Calculated properties

When Cs2Rb2AuI3 in #65 is calculated with r2SCAN, the theoretical density is 4.002 g/cc, the mean nearest-neighbor separation is 3.703 Å, the cell length a is 10.56 Å, the lattice constant b is 15.13 Å, the length of lattice vector c is 5.270 Å and the average distance from I to its 6 nearest neighbors is 3.773 Å.
We ran r2SCAN on Mo5RhAl2 in #115 and found that its theoretical density is 8.812 g/cc, its mean nearest-neighbor separation is 2.522 Å, its cell length a is 4.903 Å, its length of lattice vector c is 4.990 Å and its average distance from the Rh site to its 14 nearest neighbors is 2.865 Å.
We ran r2SCAN+D3(BJ) on MoWSe3Te in #156 and found that its theoretical density is 8.242 g/cc, its mean nearest-neighbor separation is 2.562 Å, its cell length a is 3.354 Å, its length of lattice vector c is 13.33 Å and its average distance from the Mo site to its 6 nearest neighbors is 2.612 Å.
When Be2Hg2Se3S in Pm is calculated with r2SCAN, the theoretical density is 6.559 g/cc, the mean nearest-neighbor separation is 2.293 Å, the cell length a is 6.486 Å, the lattice constant b is 3.866 Å, the length of lattice vector c is 6.948 Å and the interaxial angle β in the conventional cell is 90.69 deg.
When MgHg4Se2Te3 in #119 is calculated with r2SCAN, the theoretical density is 6.938 g/cc, the mean nearest-neighbor separation is 2.744 Å, the cell length a is 4.550 Å, the length of lattice vector c is 31.62 Å and the average distance from the Mg site to its 4 nearest neighbors is 2.785 Å.
When RbKAuAs in #38 is calculated with r2SCAN, the theoretical density is 5.254 g/cc, the mean nearest-neighbor separation is 2.975 Å, the cell length a is 6.397 Å, the lattice constant b is 10.23 Å, the length of lattice vector c is 7.661 Å and the minimum nearest-neighbour distance for Au is 2.501 Å.
When Mg3Sc3Pt2 in #189 is calculated with r2SCAN, the theoretical density is 6.074 g/cc, the mean nearest-neighbor separation is 2.847 Å, the cell length a is 7.477 Å, the length of lattice vector c is 3.376 Å and the average distance from the Pt site to its 11 nearest neighbors is 2.938 Å.
We ran r2SCAN on RhAl3 in #59 and found that its theoretical density is 5.346 g/cc, its mean nearest-neighbor separation is 2.625 Å, its cell length a is 4.535 Å, its lattice constant b is 5.318 Å, its length of lattice vector c is 4.736 Å and its minimum nearest-neighbour distance for Rh is 2.630 Å.
When Cd2La2CuAgP4 in #8 is calculated with r2SCAN, the theoretical density is 6.029 g/cc, the mean nearest-neighbor separation is 2.618 Å, the cell length a is 15.94 Å, the lattice constant b is 4.226 Å, the length of lattice vector c is 7.339 Å and the interaxial angle β in the conventional cell is 117.3 deg.
We ran r2SCAN on BeSnSb2 in I-42d and found that its theoretical density is 5.454 g/cc, its mean nearest-neighbor separation is 2.561 Å, its cell length a is 6.084 Å, its length of lattice vector c is 12.21 Å and its average distance from the Sb site to its 2 nearest neighbors is 2.471 Å.
When ZnCdAt4 in #17 (2 + 2 superlattice) is calculated with r2SCAN, the theoretical density is 6.359 g/cc, the mean nearest-neighbor separation is 2.785 Å, the cell length a is 6.602 Å, the lattice constant b is 12.25 Å, the length of lattice vector c is 6.571 Å and the average distance from Zn to its 4 nearest neighbors is 2.728 Å.
When ZrTiN2 in #123 is calculated with r2SCAN, the theoretical density is 6.350 g/cc, the mean nearest-neighbor separation is 2.212 Å, the cell length a is 3.143 Å, the length of lattice vector c is 4.424 Å and the minimum nearest-neighbour distance for Ti is 2.212 Å.
When K2PbCl6 in #164 is calculated with HSE06, the theoretical density is 2.895 g/cc, the mean nearest-neighbor separation is 2.707 Å, the cell length a is 7.216 Å, the length of lattice vector c is 6.336 Å and the average distance from the K site to its 12 nearest neighbors is 3.707 Å.
When In4SiGeS2Te4 in #38 is calculated with PBEsol, the theoretical density is 6.171 g/cc, the mean nearest-neighbor separation is 2.758 Å, the cell length a is 5.901 Å, the lattice constant b is 5.904 Å, the length of lattice vector c is 17.52 Å and the mean nearest-neighbour (NN) separation for germanium is 2.595 Å.
When SiGe in #156 is calculated with r2SCAN, the theoretical density is 3.914 g/cc, the mean nearest-neighbor separation is 2.394 Å, the cell length a is 3.924 Å, the length of lattice vector c is 9.611 Å and the average distance from the Si site to its 4 nearest neighbors is 2.394 Å.
We ran HSE06 on BaSrBiVO6 in #146 and found that its theoretical density is 6.411 g/cc, its mean nearest-neighbor separation is 2.059 Å, its cell length a is 5.955 Å, its length of lattice vector c is 14.69 Å and its average distance from the V site to its 6 nearest neighbors is 1.938 Å.
We ran r2SCAN on La4Ni3PtBi4 in #215 and found that its theoretical density is 9.431 g/cc, its mean nearest-neighbor separation is 2.923 Å, its cell length a is 6.771 Å, its average distance from Ni to its 8 nearest neighbors is 2.920 Å and its average distance from Pt to its 8 nearest neighbors is 2.969 Å.
When SrLaKSSe2 in #63 is calculated with HSE06, the theoretical density is 2.069 g/cc, the mean nearest-neighbor separation is 2.969 Å, the cell length a is 4.520 Å, the lattice constant b is 26.73 Å, the length of lattice vector c is 12.10 Å and the average distance from the K site to its 4 nearest neighbors is 3.215 Å.
We ran r2SCAN on Zr2N2S in #139 and found that its theoretical density is 3.912 g/cc, its mean nearest-neighbor separation is 2.207 Å, its cell length a is 4.000 Å, its length of lattice vector c is 12.87 Å and its average distance from the Zr site to its 5 nearest neighbors is 2.207 Å.
When AuSnBi in #216 is calculated with PBEsol, the theoretical density is 10.97 g/cc, the mean nearest-neighbor separation is 2.955 Å, the cell length a is 6.824 Å and the average distance from the Au site to its 8 nearest neighbors is 2.955 Å.
In experiments on PbSbO2Cl (Cmcm), the density is 7.2 g/cm³ (nadorite) and a = 5.603, b = 12.245, c = 5.448 Å (diffraction, on the paper's own axes). When PbSbO2Cl in Cmcm is calculated with r2SCAN, the theoretical density is 6.934 g/cc, the mean nearest-neighbor separation is 2.394 Å, the cell length a is 5.632 Å, the lattice constant b is 12.36 Å, the length of lattice vector c is 5.457 Å and the average distance from Cl to its 16 nearest neighbors is 3.508 Å.
We ran r2SCAN on Mg6PtIn2 in #189 and found that its theoretical density is 4.977 g/cc, its mean nearest-neighbor separation is 2.822 Å, its cell length a is 7.993 Å, its length of lattice vector c is 3.441 Å and its average distance from the Pt site to its 11 nearest neighbors is 2.867 Å.
We ran r2SCAN on Zn2Al in #12 and found that its theoretical density is 5.807 g/cc, its mean nearest-neighbor separation is 2.699 Å, its cell length a is 9.500 Å, its lattice constant b is 2.699 Å, its length of lattice vector c is 7.790 Å and its interaxial angle β in the conventional cell is 115.4 deg.
When CaAlAg4 in #216 is calculated with r2SCAN, the theoretical density is 6.972 g/cc, the mean nearest-neighbor separation is 2.911 Å, the cell length a is 7.802 Å and the average distance from the Al site to its 16 nearest neighbors is 3.270 Å.